Calculated properties

[r²SCAN] LaY2AlO6 [Cmc21]: compression modulus = 138 GPa
[r2SCAN+U] Ti5V14O24 [P-3m1]: site magnetic moment (max.) = 2.16 μB, μ0M = 0.00 T, energy advantage of parallel spin alignment over the best alternative arrangement = -228 meV per magnetic atom
[r²SCAN] AgTiVO5 [P21/c]: formation energy = -2.38 eV atom⁻¹
[r²SCAN] Cs2BiH [I4mm]: magnetic moment = 0.00 μB/atom
[r2SCAN+U] CsFeO2 [P21]: site magnetic moment (max.) = 3.72 μB, μ0M = 0.00 T, energy advantage of parallel spin alignment over the best alternative arrangement = -307 meV per magnetic atom; vs experimental value: CsFeO2 (Pbca): ordered moment 3.9 μB (for Fe, neutron powder diffraction)
[r2SCAN+rVV10] marcasite-type OsP2 [Pnnm]: formation energy = -0.61 eV atom⁻¹; vs experimental value: formation enthalpy -31.5 kcal/mol (298 K)
[r²SCAN] wurtzite-stannite Cu2CdGeS4 [Pmn21]: volume = 19.8 A^3/atom; vs experimental value: volume 19.85 Å³/atom (diffraction)
[r²SCAN] HfFeCu2 [P21] (remark: the magnetic order is undecided): site magnetic moment (max.) = 2.41 μB, μ0M = 0.39 T, magnitude of the spin polarization at the Fermi level = 14 %, energy advantage of parallel spin alignment over the best alternative arrangement = 0.0 meV per magnetic atom
[r2SCAN+rVV10] stishovite (SiO2) [P42/mnm]: magnetic moment = 0.00 μB/atom
[r²SCAN] V3ZnN [Cmcm]: volume = 11.8 A^3/atom
[r2SCAN+U] InTiF4 [P21/c] (remark: the magnetic order is undecided): site magnetic moment (max.) = 0.68 μB, μ0M = 0.12 T, energy advantage of parallel spin alignment over the best alternative arrangement = -1 meV per magnetic atom
[r2SCAN+rVV10] FrNdCdPo3 [Cmcm]: compression modulus = 19 GPa
[r²SCAN] Sr3LaWN5 [P21/c]: calculated band gap = 2.04 eV
[r²SCAN] Co2NiIr3 [P-62m]: volume = 12.9 A^3/atom
[r²SCAN] Mn2FeB4 [Pmmm]: density = 6.19 g/cc, energy above the convex hull of competing phases = 27 meV per atom, energy of cohesion = 5.47 eV atom⁻¹, electronic density of states at the Fermi level N(EF) = 0.34 per eV per atom
[r2SCAN+DMFT at 600 K with a fixed double counting, paramagnetic] V4Mn [I4/m], double counting: fixed, bands: r2scan, kelvin: 600: band gap of the paramagnetic state from DMFT = 0.0 eV, correlation-induced mass enhancement calculated with DMFT = 1.22, Sommerfeld constant per formula unit calculated within DMFT = 15.3 mJ/(mol K²), largest long-time local moment (z component, paramagnetic DMFT) = 0.18 μB, largest instantaneous local magnetic moment along one axis from DMFT = 1.84 μB
[G0W0 from HSE06 with spin-orbit coupling] TeS2 [P-3m1]: E_inv (G0W0, negative for inverted bands) = 0.82 eV, class margin from G₀W₀ quasiparticle energies = 0.82 eV
[r2SCAN+U+rVV10] NaNi3O6 [C2/m]: volume = 11.2 A^3/atom
[r2SCAN+rVV10] GeSe3S [Pna21]: formation energy = -0.19 eV atom⁻¹
[r2SCAN+rVV10] Al3SbO6 [R-3]: formation energy = -2.87 eV atom⁻¹
[r²SCAN] ZrTe [I41md], (102) face: E_surf = 1.18 J/m^2
[r²SCAN] Hf4GaSb3 [R3]: density = 11.12 g/cc, energy above the convex hull of competing phases = 91 meV per atom, energy of cohesion = 5.02 eV atom⁻¹, electronic density of states at the Fermi level N(EF) = 0.52 per eV per atom
[r²SCAN] Ba4CoS5 [Pnma]: magnetic moment = 0.00 μB/atom
[r²SCAN] SrFeC [P21/c], (100) face: E_vac − E_VBM = 1.98 eV